Q: What does HSE06 give for CaLaIn4 (F-43m)?
A: The volume is 27 Å³ per atom.

Measurements on SnBr4 (P21/c) at ambient pressure find a volume of 38.96 Å³/atom (diffraction).
Q: What does PBEsol+D3 give for SnBr4 (C2/c) (at 8 GPa)?
A: The volume is 25 Å³ per atom.

Q: What does r2SCAN give for In2Al3PAs4 (Imm2)?
A: The volume is 24 Å³ per atom.

Task: estimate the PBEsol result for Sc2InGa2N5 (P-1) (P-1 order with 56% unlike pairs).
Answer: volume 11 Å³ per atom

Q: What does PET-OMAD-S (machine-learned potential) give for Nb2V3Mo (R-3m) (-2% equibiaxial strain in (0001))?
A: The volume is 15 Å³ per atom.

Task: estimate the rev-vdW-DF2 result for Sn2Zr2S7Se (P3m1).
Answer: volume 23 Å³ per atom

Q: What does PBEsol give for Ru7Al3 (C2/m) (at 2 GPa)?
A: The volume is 13 Å³ per atom.

Q: What does PET-OMat-S (machine-learned potential) give for HfZr2Pt4Ge4 (Immm) (at 8 GPa)?
A: The volume is 17 Å³ per atom.

Task: estimate the rMS-RPBEl result for Ca4As2HBr (R-3m).
Answer: volume 27 Å³ per atom

Q: What does r2SCAN give for Pt4Cu3Al (I4/mmm) (+1% equibiaxial strain in (001))?
A: The volume is 14 Å³ per atom.

Q: What does HSE06 give for Ca5P8 (C2/m) (-1% biaxial strain in the (001) plane)?
A: The volume is 22 Å³ per atom.

Task: estimate the PBEsol result for Cs2SiS3 (C2/m) (+2% uniaxial strain along [100]).
Answer: volume 33 Å³ per atom

As measured, CO2 (Pa-3) at ambient pressure has a volume of 14.82 Å³/atom (150 K, diffraction).
Q: What does HSE06+D3 give for CO2 (Pbcn) (at 4 GPa)?
A: The volume is 12 Å³ per atom.

Q: What does PBEsol give for ZnAl2SnO6 (R3) (R3 site ordering, fraction of unlike pairs = 77%)?
A: The volume is 10 Å³ per atom.

Q: What does PET-OMAD-S (machine-learned potential) give for Mg2Cd3ZnS6 (P2/m)?
A: The volume is 18 Å³ per atom.

Task: estimate the GFN1-xTB (tight binding) result for TaW3S8 (P-6m2) (remark: doubtful: it relaxed to a cell whose proportions differ from the given one's by over 8%).
Answer: volume 17 Å³ per atom

Q: What does SevenNet-l3i5 (machine-learned potential) give for SrCu2BiF8 (P-1)?
A: The volume is 15 Å³ per atom.

Measurements on C7H7NO2S4 (P21/c) find a volume of 11.97 Å³/atom (100 K, diffraction).
Q: What does rVV10 give for C7H7NO2S4 (P21/c)?
A: The volume is 12 Å³ per atom.

Q: What does PBEsol give for ZrNi2In5 (I4/mmm) (+0.5% biaxial strain in the (001) plane)?
A: The volume is 18 Å³ per atom.

Task: estimate the CHGNet 0.3.0 (machine-learned potential) result for CoPtNi3Al5 (I4mm) (+1.5% equibiaxial strain in (001)).
Answer: volume 13 Å³ per atom

Task: estimate the LDA result for B8 BaO (at 4 GPa).
Answer: volume 18 Å³ per atom

Task: estimate the GFN1-xTB (tight binding) result for B3N2P (Fmm2) (at 2 GPa).
Answer: volume 11 Å³ per atom

Q: What does PBEsol give for Au4Si3Sb (I4/mmm)?
A: The volume is 19 Å³ per atom.

Task: estimate the SevenNet-l3i5 (machine-learned potential) result for Mg2MnGa3 (R-3m).
Answer: volume 17 Å³ per atom